Simulation summary

r2SCAN meta-GGA run on Cu3N (space group P6322) (remark: without LO-TO splitting) finished: highest zone-center phonon = 514 cm⁻¹; vs experimental value: Cu3N (cubic anti-ReO3, Pm-3m): highest zone-centre phonon = 629.1 cm⁻¹ (film, FTIR reflectivity and transmissivity)